Computed values

LiF (Fm-3m), (110) surface, 4.3 Å film | HSE06@PBE | calculated band gap 7.65 eV [measured: bulk LiF (Fm-3m): optical gap = 12.61 eV (at an unstated temperature)]
NaS2Y(11-20) surface (R-3m), 4.0 Å slab | HSE06@PBE | calculated minimum direct energy gap 4.161 eV
GeSe, 2D form | GGA-PBE | IP 4.50 eV
CrCuO2 (C2/m), Co incorporated on the Cr sublattice, 1/8 substitution | GGA-PBEsol | M_tot per cell 3.001 μB | largest local magnetic moment (spin contribution) 2.672 μB
Sb2Te3, 2D form | GGA-PBE | IP 5.03 eV
HfSe4Sn (P2/m), 2D form, 1 monolayer | PBE+D3(BJ) (remark: doubtful: the average over energy may be far from the value at the Fermi level itself, and can even change the other way) | density of states within about 0.2 eV of the Fermi energy 0.208 states/eV per atom
C2NbTi (P4/mmm) | DFT-LDA | mean atomic volume 10.3 Å³ per atom
AlBiGaSb, (11-20) slab, approximately 9 Å thick, indexed in the ordered unit cell, with P on the outermost Bi sites | GGA-PBE | EA 4.15 eV